Computed values

With DFT-HSE06, we obtain for CdSnO2 (space group Imma) a calculated band gap of 1.3 eV.
Calculations on Be2Cd2Se3Te (space group P3m1) with PBE+D3(BJ) yield a hole mass (harmonic mean over directions) of 0.320 m_e.
With DFT-r2SCAN, we obtain for vanadium(III) chloride (VCl3) (space group R-3) (+1% (0001) biaxial strain) (remark: not the ground state) a largest spin moment on one atom of 1.762 μB.
With DFT-PBEsol, we obtain for Ge4S3Se (space group R-3m) (at 1.5 GPa) a volume of 20 Å³ per atom.
With DFT (LDA), we obtain for PtNiSi2 (space group Pmc21) (-1% (010) biaxial strain) a longest distance from Si to its first shell of neighbours of 2.711 Å and a strain normal to the (010) plane of 1.032 %.
Calculations on TiTaNb2N4 (space group P3m1) (+3% biaxial strain in the (0001) plane) with r2SCAN+D3(BJ) yield a density of states within about 0.2 eV of the Fermi level of 0.318 states/eV per atom, an energy relative to the unstrained cell of 41.15 meV/atom and a mean in-plane stress, positive in tension of 20.37 GPa.
Experimentally, PbS0.5Se0.5 (alloy, Fm-3m) has a band gap of 0.33 eV (300 K). Calculations on Pb2SSe (space group R-3m) with rev-vdW-DF2 yield a calculated band gap of 0.4 eV.
With PBE+U, we obtain for Na2V9O19 (space group C2/m) a volume of 12 Å³ per atom.
With DFT-PBE, we obtain for V2Fe3C2 (space group C2/c) a lattice constant a of 11.72 Å, a lattice constant b of 4.435 Å, a lattice constant c of 5.157 Å and a β of the conventional cell of 97.50 °.
Calculations on Tl2SbBi (space group P4/mmm) with PET-OMAD-S (machine-learned potential) yield a volume of 29 Å³ per atom.
With SevenNet-l3i5 (machine-learned potential), we obtain for Co3Ni5Si8 (space group Pm) (+1% axial strain in the [001] direction) a volume of 12 Å³ per atom.
With DFT-PBE, we obtain for MgCuPCl (space group Pmm2) (+1.5% strain along the [100] axis, no transverse cell relaxation) a density of states within about 0.2 eV of the Fermi level of 0.270 states/eV per atom, a mean Fermi velocity of 4.621 10⁵ m/s, an energy relative to the unstrained cell of 0.752 meV/atom and a uniaxial stress, positive in tension of 0.806 GPa.
Calculations on a two-dimensional crystal of germanium selenide (GeSe) (+1.5% uniaxial strain along the shortest lattice vector) with DFT (LDA) yield an energy relative to the unstrained cell of 1.219 meV/atom and a uniaxial stress, positive in tension of 0.686 N/m.
Calculations on MoIrAgCu (space group P3m1) with MACE-MPA-0 (machine-learned potential) yield an elastic constant C44 of 35.56 GPa, a Poisson's ratio (Hill average) of 0.351, a longitudinal speed of sound in a polycrystal of 4.197 km/s, a transverse speed of sound in a polycrystal of 2.010 km/s and an elastic Debye temperature of 271.7 K.
Calculations on YInGa2N4 (space group Pmmm) with DFT-PBEsol yield a volume of 12 Å³ per atom.
Calculations on Pd2Pt2SeSTe2 (space group P3m1) with DFT-PBE yield a density of 9.972 g/cm³, a mean distance to the nearest neighbour of 2.693 Å, a lattice constant a of 4.038 Å, a lattice constant c of 11.43 Å and a mean distance from the Pt site to its 8 nearest neighbours of 2.727 Å.
Calculations on spinel Sn3N4 (space group Fd-3m) (at 3 GPa) with DFT-PBEsol (remark: doubtful) yield a hole mass (harmonic mean over directions) of 0.808 m_e.
With DFT-PBEsol, we obtain for LaZrGa2Pb2 (space group Amm2) (remark: doubtful: it includes the strain energy of another functional's geometry) an energy of formation of -0.3 eV per atom.
Calculations on LaLuF6 (space group P2/m) (+2.4% uniaxial strain along [010]) with DFT-PBE yield a longest distance from La to its first shell of neighbours of 2.478 Å and a mean transverse strain of -0.471 %.
As measured, BaCd2P2 (P-3m1) has a band gap of 1.46 eV (powder, photoluminescence). With PBE0@PBE, we obtain for BaCd2P2 (space group P-3m1) a calculated smallest direct gap of 2.005 eV.
Experimentally, unstrained K2PdC2 (P-3m1) has a smallest direct gap of 2.55 eV (powder, diffuse reflectance). Calculations on K2PdC2 (space group P-3m1) (on the lattice of Rb2PdC2) with GW (G₀W₀@PBE) yield a calculated smallest direct gap of 1.767 eV.
With DFT-PBE, we obtain for magnesium zirconate (MgZrO3) (space group P4mm) (remark: doubtful) a hole mass (harmonic mean over directions) of 1.607 m_e.
Calculations on MgCd2CuO4 (space group P3m1) with DFT (LDA) yield a net moment of 0.0 μB per atom.
With SevenNet-0 (machine-learned potential), we obtain for MgSn3Zn2O6 (space group P3m1) (remark: without LO-TO splitting) a top optical phonon of 541 cm⁻¹.